Calculated properties

Lu15MgTi7SbO40 in P1 (compare: mixture) was studied in RPBE, where its band gap in RPBE equals 2.75 eV.
Within RPBE, pyrite-type rhodium ditelluride (compare: structure) is found to have a band gap in RPBE of 0.00 eV. When it is measured, the band gap is 0 eV (a metal, no gap).
Al13O20 in C2/m (compare: mixture) was studied in RPBE, where its band gap in RPBE equals 0.00 eV.
Within RPBE, Co2 Ge1 Hf1 in Fm-3m, cubic (compare: mixture) is found to have a band gap in RPBE of 0.00 eV.